First-principles data

| formula | space group | case | functional | volume per atom [Å³/atom] | experimental value |
|---|---|---|---|---|---|
| TaNbW$_{5}$Mo | R3m | - | r²SCAN | 16.4 | - |
| InGaAl2Sb4 | P-4m2, no. 115 | - | PBE | 31.6 | - |
| Ge$_{2}$SbGaTe$_{5}$ | P3m1 | - | LDA | 27.3 | - |
| Cu$_{2}$GeTe$_{3}$ | Imm2 | -1% biaxial strain in the (100) plane | PBEsol | 26.0 | - |
| CsCl-type RbCl | - | - | SevenNet-l3i5 (machine-learned potential) | 32.0 | RbCl (Fm-3m): volume 35.60 Å³/atom (diffraction) |
| CoAgAl2 | P4/mmm | +2% uniaxial strain along [001] | PBEsol | 13.7 | - |
| Bi3Sb2Te5 | R-3m | -1% uniaxial strain along [0001] | PET-OMAD-S (machine-learned potential) | 30.9 | - |
| Sc$_{3}$Co$_{5}$B$_{2}$ | P4/mbm | - | PBE | 12.0 | - |